Calculated properties

## Ba2Bi3 (C2/m)
optPBE-vdW results
volume per atom: 39.9 Å³/atom
observed: Ba2Bi3 (Immm): volume 38.43 Å³/atom (293 K, diffraction)

## AlPd2 (I4/mmm)
MS-PBEl results
volume per atom: 14.3 Å³/atom

## ZrTaSeTe3 (P3m1)
DFT (LDA) results
volume per atom: 25.2 Å³/atom

## HfTi2Au2NiAl3 (Amm2)
r²SCAN+rVV10 results
volume per atom: 16.2 Å³/atom

## CsScSSe (R3m)
DFT-r2SCAN results
volume per atom: 27.7 Å³/atom

## AlB3SbAs3 (Pm)
DFT-r2SCAN results
volume per atom: 17.0 Å³/atom

## Sc2InAlN4 (P4mm)
DFT-PBEsol results
volume per atom: 10.9 Å³/atom

## Pd3Zr (Pm-3m)
DFT-r2SCAN results
volume per atom: 16.0 Å³/atom
observed: Pd3Zr (P63/mmc): volume 15.74 Å³/atom (diffraction)

## Nb3Ru4Ir (I4/mmm)
DFT-PBEsol results
volume per atom: 15.0 Å³/atom

## CaCl4 (P-1)
DFT-r2SCAN results
volume per atom: 26.6 Å³/atom

## Ag2MgSe4Si (I-42m), -3% strain applied along the [001] axis
DFT-HSE06 results
volume per atom: 25.2 Å³/atom

## CNNb2Ta2 (P3m1), under biaxial strain of +1% in the (11-20) plane
r²SCAN+SOC results
volume per atom: 13.9 Å³/atom